r2SCAN+rVV10 predicts that LiTaIrGa (F-43m, #216) has a mean atomic volume of 14 Å3/atom.
r2SCAN predicts that CaYNi4 (R-3m, #166) has a mean atomic volume of 15 Å3/atom.
PBEsol gives Hf3Sn2C2 (P-3m1, #164) a mean atomic volume of 17 Å3/atom.
r2SCAN+U predicts that AlV2O4 (Pmma) has a mean atomic volume of 10 Å3/atom. As measured, AlV2O4 (Fd-3m) has a volume of 9.82 Å³/atom (diffraction).
r2SCAN gives TiMoSb (I4/mmm) a mean atomic volume of 20 Å3/atom.
r2SCAN predicts that PbZn7Al16O32 (P-43m, #215) has a mean atomic volume of 10 Å3/atom.
r2SCAN gives Pd4AuHg3 (P4/mmm) a mean atomic volume of 17 Å3/atom.
r2SCAN predicts that Ti2WRe (Fm-3m, #225) has a mean atomic volume of 15 Å3/atom.
r2SCAN predicts that Ag2CdO4 (I41/amd, #141) has a mean atomic volume of 14 Å3/atom.
HSE06 predicts that K12SiTe3F10 (Pmmm, #47) has a mean atomic volume of 24 Å3/atom.
HSE06 predicts that Ba2CdTi2O7 (P-421m, #113) has a mean atomic volume of 18 Å3/atom.
r2SCAN predicts that BaTh(BO3)2 (R-3, #148) has a mean atomic volume of 15 Å3/atom.
r2SCAN predicts that Ba4V2O8Te (R-3m) has a mean atomic volume of 21 Å3/atom.
r2SCAN+rVV10 gives NaTa4Ni20Cu4Te4 (I4/mmm, #139) a mean atomic volume of 14 Å3/atom.
r2SCAN predicts that Th9In2As8 (R-3m, #166) has a mean atomic volume of 27 Å3/atom.
r2SCAN gives HfSiAs (P4/nmm, #129) a mean atomic volume of 18 Å3/atom.
HSEsol gives NaZrNTe (P4/nmm, #129) a mean atomic volume of 23 Å3/atom.
r2SCAN gives FeHf2N4 (Cmcm, #63) a mean atomic volume of 11 Å3/atom.
r2SCAN+rVV10 predicts that stannite copper magnesium tin selenide has a mean atomic volume of 24 Å3/atom.
r2SCAN predicts that Hf2GaAl (Amm2) has a mean atomic volume of 18 Å3/atom.
r2SCAN predicts that Cu6Al19Se32 (P-42m, #111) has a mean atomic volume of 23 Å3/atom.
HSE06 gives Cs4TlPb2BiF12 (P21/m, #11) a mean atomic volume of 24 Å3/atom.
r2SCAN gives Ti3Ru6AlSi2 (Immm, #71) a mean atomic volume of 13 Å3/atom.
r2SCAN predicts that RbReF6 (R-3, #148) has a mean atomic volume of 16 Å3/atom.